DFT results

hexagonal SrInGaP2 in P63mc; r2SCAN; largest principal effective mass of holes: 0.56 m_0; energy separation to the next band at the valence band maximum: 1.17 eV; smallest splitting between the lowest and next conduction bands near the conduction band minimum: 0.25 eV; smallest separation ΔE_min to the next band for near-edge hole states: 1.05 eV
Mg2Rh5GaB2 in P4/mbm; r2SCAN; calculated bandgap energy: 0.00 eV
Y2H3 in P42/mcm; r2SCAN; calculated bandgap energy: 0.00 eV
MgTi2O2(PO4)2 in P-1; r2SCAN; magnetization M: 0.00 Bohr magnetons per atom
cubic ZrMnAs in F-43m; r2SCAN; current spin polarization: -100 %; minimum plasma energy ħω_p over all directions: 1.81 eV; largest principal plasma frequency: 1.81 eV; resistivity–MFP product: 31.6 10⁻¹⁶ Ω m²; resistivity–mean free path product along the most favorable axis: 31.6 10⁻¹⁶ Ω m²; ρλ figure of merit along the least favorable axis: 31.6 10⁻¹⁶ Ω m²
tetragonal CuFe2InSe4 in I-42m; r2SCAN; maximum local magnetic moment: 3.27 μ_B; magnetization: 0.00 T; energy advantage of parallel spin alignment over the best alternative arrangement: -152 meV per magnetic atom
La3GaN in Pm-3m; r²SCAN+rVV10; enthalpy of formation: -0.98 eV per atom
Cr2SeS2 in C2/c; r²SCAN, averaged at 300 K; average hole effective mass: 0.64 m_0
monoclinic NaSbO2 (sodium metaantimonite) in Cc; r2SCAN; ρ: 4.06 g/cm³; signed distance to the hull of all other phases (positive above): 136 meV/atom
monoclinic SbSeI (antimony selenide iodide) in C2/m; r2SCAN (remark: without LO-TO splitting); highest optical phonon frequency at Γ: 208 cm-1 [experiment: SbSeI (Pnma): highest zone-centre phonon = 206 cm⁻¹ (film, Raman scattering)]
cubic LiNi2Sn in Fm-3m; r2SCAN; enthalpy of formation: -0.22 eV per atom
cubic perovskite CsMgCl3 in Pm-3m; r2SCAN; ε_∞: 2.86; frequency of the lowest Γ-point optical mode: 86 cm-1; max. Gamma-point phonon frequency (incl. LO/TO splitting): 301 cm-1; mean wavenumber of the polar vibrational modes: 135 cm-1
trigonal Cu2Al3 in P-3m1; r²SCAN, for the best-conducting or the mean polarisation; energy of the lowest-lying plasmon mode for the most conducting or the mean polarization: 16.37 eV
monoclinic TeS2 (tellurium disulfide) in C2; r2SCAN; electron DOS mass: 1.68 m_0; minimum directional electron effective mass: 0.51 m_0; maximum directional electron effective mass: 2.81 m_0; energy separation to the next conduction band at the CBM: 0.38 eV; density of states effective mass of holes m_dh: 2.18 m_0; lowest hole effective mass in any crystal direction: 0.49 m_0
tetragonal KBi2O2F3 in I4/mmm; r2SCAN; magnetization M: 0.00 Bohr magnetons per atom
orthorhombic NaInTi2O6 in Pmn21; r2SCAN; ρ: 5.11 g/cm³; signed distance to the hull of all other phases (positive above): 40 meV/atom; atomisation energy per atom: 5.73 eV per atom